{"compound": "Cd2OSe", "space_group": "I-42d, #122", "system": "(110) facet, 7.9 Å film", "method": "HISS", "electron affinity (EA) [eV]": 4.3}
{"compound": "InHf5", "space_group": "P-62m, #189", "method": "BEEF-vdW", "remark": "doubtful: it includes the strain energy of another functional's geometry", "formation enthalpy [eV atom⁻¹]": 0.0}
{"compound": "AlGa2Ni3", "space_group": "P-3m1, #164", "system": "(10-10) facet, 10.5 Å film", "method": "HSE", "E_vac − E_F [eV]": 4.7}
{"compound": "TaZn2N3", "space_group": "Cmc2_1, #36", "method": "SCAN", "remark": "doubtful: it includes the strain energy of another functional's geometry", "formation enthalpy [eV atom⁻¹]": -0.7}
{"compound": "KGeF3", "system": "(100) film, about 14 Å thick (on the ordered crystal's own axes)", "method": "GGA-PBEsol", "electron affinity (EA) [eV]": 1.8}
{"compound": "MgIn2Y3Zn3", "space_group": "Amm2", "method": "PET-OMAD-S (machine-learned potential)", "VRH shear modulus G [GPa]": 37.73, "E_Hill [GPa]": 94.46, "maximum phonon frequency at Γ (simulation cell) [cm-1]": 253.0, "formation energy referenced to the P-62m phases of MgYZn and InYZn [meV/atom]": -26.34, "Poisson's ratio (Voigt–Reuss–Hill average)": 0.252, "polycrystalline P-wave velocity [km s⁻¹]": 4.303}
{"compound": "Rb2InBiBr6", "space_group": "R3", "method": "GGA-PBEsol", "formation enthalpy [eV atom⁻¹]": -1.3}
{"compound": "Ge5Si5C2", "space_group": "P1", "system": "neutral Ge vacancy (site 4 of 5), 24-atom cell", "method": "MS1", "near-Fermi-level density of states (DOS, window half-width ≈ 0.4 eV) [states/eV per atom]": 0.186}
{"compound": "Hf2Zr2NbN5", "space_group": "C2", "method": "HISS", "near-Fermi-level density of states (DOS, window half-width ≈ 0.4 eV) [states/eV per atom]": 0.283}
{"compound": "GaNiZr", "space_group": "P-62m, #189", "system": "(10-10) facet, 5.9 Å film", "method": "vdW-DF2", "remark": "doubtful: it includes the strain energy of another functional's geometry", "surface formation energy [J/m^2]": 1.6}
{"compound": "C15 Cr2Nb", "space_group": "Fd-3m, #227", "system": "Sb-for-Nb substitution (Sb_{Nb}), 1 in 8", "method": "rev-vdW-DF2", "near-Fermi-level density of states (DOS, window half-width ≈ 0.4 eV) [states/eV per atom]": 1.048}
{"compound": "MoNiB", "space_group": "P4/nbm, #125", "method": "HSE", "near-Fermi-level density of states (DOS, window half-width ≈ 0.4 eV) [states/eV per atom]": 0.488}
{"compound": "Mn2Fe3Al4", "space_group": "P-3m1", "system": "(10-10) surface, 3.5 Å film", "method": "HSE", "net spin moment [μB per atom]": 1.8}
{"compound": "In3Ga4P2As5", "space_group": "Cm", "method": "r²SCAN", "formation enthalpy [eV atom⁻¹]": -0.4}
{"compound": "SnGeSi4N8", "space_group": "Pm, #6", "method": "LDA", "remark": "doubtful: it includes the strain energy of another functional's geometry", "formation enthalpy [eV atom⁻¹]": -1.0}
{"compound": "Ni2RuW", "space_group": "I-4m2, #119", "system": "(100) facet, 5.5 Å film", "method": "GGA-PBEsol", "surface formation energy [J/m^2]": 3.3}
{"compound": "Bi2Te2Se", "space_group": "P2_1/m, #11", "system": "(010) facet, 6.5 Å film", "method": "HSE12s", "remark": "doubtful: the cell's symmetry or starting geometry may have kept it from a lower structure", "calculated direct gap E_g,dir [eV]": 0.985, "measured": "bulk Bi2Te2Se (kawazulite, rhombohedral tetradymite-type, R-3m): band gap = 0.28 eV (295 K, infrared transmission)"}
{"compound": "SnPtBaGe2", "space_group": "I4mm, #107", "system": "Ag-for-Pt substitution (Ag_{Pt}), 1 in 5", "method": "HISS", "near-Fermi-level density of states (DOS, window half-width ≈ 0.4 eV) [states/eV per atom]": 0.282}
{"compound": "AlB4N4As", "space_group": "I-4m2, #119", "system": "neutral As monovacancy (V_{As}), 50-atom cell, from the pure elements", "method": "LDA", "remark": "doubtful: it includes the strain energy of another functional's geometry", "ΔE_f [eV]": -2.3}
{"compound": "ThSi2-type YSi2", "space_group": "I41/amd", "system": "Pd substituting for Si, 1 in 20", "method": "GGA-PBEsol", "near-Fermi-level density of states (DOS, window half-width ≈ 0.4 eV) [states/eV per atom]": 0.408}
{"compound": "Ga3LaMg9", "space_group": "P-1, #2", "method": "GGA-PBEsol", "near-Fermi-level density of states (DOS, window half-width ≈ 0.4 eV) [states/eV per atom]": 0.409}
{"compound": "MoNb2Ge6", "space_group": "C222, #21", "method": "LDA", "remark": "doubtful: it includes the strain energy of another functional's geometry", "formation enthalpy [eV atom⁻¹]": -0.3}
{"compound": "Pd6PtRh", "space_group": "P4/mmm, #123", "system": "Ni-for-Pd substitution (Ni_{Pd}) (next to 8 Pd, 2 Pt and 2 Rh), 1 in 24", "method": "GGA-PBEsol", "near-Fermi-level density of states (DOS, window half-width ≈ 0.4 eV) [states/eV per atom]": 1.631, "degree of spin polarisation around E_F [%]": -6.17, "maximum spin magnetic moment on a single atom [μB]": 0.859}
{"compound": "Co8N", "space_group": "Fm-3m, #225", "method": "MACE-MPA-0 (machine-learned potential)", "bulk elastic modulus [GPa]": 185}
{"compound": "Zn3Cd2STe4", "space_group": "R3m, #160", "system": "(11-20) facet, 8.6 Å film", "method": "HISS", "ionisation energy [eV]": 6.2}
{"compound": "Zr2SbP", "space_group": "P6_3/mmc, #194", "method": "BEEF-vdW", "remark": "doubtful: it includes the strain energy of another functional's geometry", "formation enthalpy [eV atom⁻¹]": -1.1}
{"compound": "Mg2YAg", "space_group": "F-43m", "system": "neutral Y-on-Mg antisite (next to 4 Mg and 4 Y), 32-atom cell", "method": "r²SCAN", "mean outward NN displacement Δr around the defect [Å]": 0.092, "maximum atomic displacement in the host lattice [Å]": 0.106}
{"compound": "PtRh3", "space_group": "P4/mmm, #123", "system": "(110) facet, 5.7 Å film", "method": "TASK", "calculated bandgap energy [eV]": 0.0}
{"compound": "Pd2Sc2Ge3", "space_group": "Cmcm, #63", "method": "r²SCAN", "volume per atom [A^3/atom]": 18}
{"compound": "romarchite (SnO)", "method": "r²SCAN", "near-Fermi-level density of states (DOS, window half-width ≈ 0.4 eV) [states/eV per atom]": 0.039}
{"compound": "TiZrSe4", "space_group": "P2/m, #10", "system": "In-for-Ti substitution (In_{Ti}), 1 in 4", "method": "GFN1-xTB (tight binding)", "near-Fermi-level density of states (DOS, window half-width ≈ 0.4 eV) [states/eV per atom]": 0.810}
{"compound": "Al3GaIn3N7", "space_group": "Cm, #8", "method": "r²SCAN", "m_h* (harmonic average over directions) [m_e]": 0.885, "formation energy referenced to the Imm2 phases of In4Al3N7 and Ga4Al3N7 [meV/atom]": 18.67}